DFT results

formula  space group  system  theory  computed smallest direct gap [eV]  lab value
SnSSe  C2/m  +1% uniaxial strain along [010]  GW (G0W0 from PBEsol)  1.448  -
GaB2N2P  P3m1  -  GW (G0W0 from PBEsol)  1.818  -
ordered Ga0.75Al0.25P  P3m1  +2% axial strain along [0001] at fixed cross-section  GW (G0W0 from PBEsol)  2.372  -
cubic SrTiO3  -  (001) biaxial strain, ε = +3%  hybrid DFT (HSE06)  3.489  unstrained SrTiO3 (perovskite, Pm-3m): smallest direct gap = 3.75 eV (ellipsometry)